Computed values

r²SCAN+rVV10 predicts that Cd1 O2 Sn1 in P4mm, #99 has a theoretical lowest direct bandgap of 1.262 eV.
GGA-PBEsol gives ZrCr3N4 in Cmmm (remark: doubtful) a density of electronic states g(E) within roughly 0.2 eV on either side of the Fermi level of 0.514 states/eV per atom and a spin polarisation in the vicinity of the Fermi level of 43.61 %.
GGA-PBE predicts that Li2TaNbO6 in R3 (+1.2% biaxial strain in the (0001) plane) has a harmonic average of the effective mass of holes over crystal directions of 1.978 m_0, an elastic strain energy of 2.801 meV/atom and an average in-plane normal stress (+ tensile, − compressive) of 3.594 GPa.
rigid-ion Morse (force field) predicts that Mg1 O2 Zn1 in Pmn21, #31 (+0.5% isotropic strain within the (001) plane) has an average volume per atom of 12.4 Å^3/atom.
LAK predicts that O1 Pt1 Te1 in P3m1, #156 (remark: doubtful) has a density of electronic states g(E) within roughly 0.2 eV on either side of the Fermi level of 0.058 states/eV per atom.
PBE+D3(BJ) predicts that β-GaSe in P63/mmc (started as P63/mmc) has a B0 of 31 GPa. Experimentally, GaSe (P-6m2) has a bulk modulus of 35.5 GPa (synchrotron X-ray diffraction in a diamond anvil cell).
GGA-PBE predicts that Ge1 N4 Sn2 in I-42d, #122 has a theoretical lowest direct bandgap of 0.399 eV.
SevenNet-0 (machine-learned potential) predicts that Rh has a B0 of 253 GPa. In the lab, Rh (Fm-3m) shows a bulk modulus of 276 GPa (fcc).
HSE06@PBE predicts that P2 Pt1 Se6 Sn1 in C2, #5 (+1% axial strain in the [001] direction) has a theoretical E_gap of 1.11 eV.
GGA-PBEsol predicts that Cr2WAlN4 in P3m1 (remark: doubtful) has a density of electronic states g(E) within roughly 0.4 eV on either side of the Fermi level of 0.609 states/eV per atom.
LDA gives Pb3 Sn1 in P3m1, #156 (under 1.5 GPa) an average volume per atom of 36.3 Å^3/atom.
GGA-PBEsol gives Pb2TiSnO6 in Pmm2 a theoretical E_gap of 2.17 eV.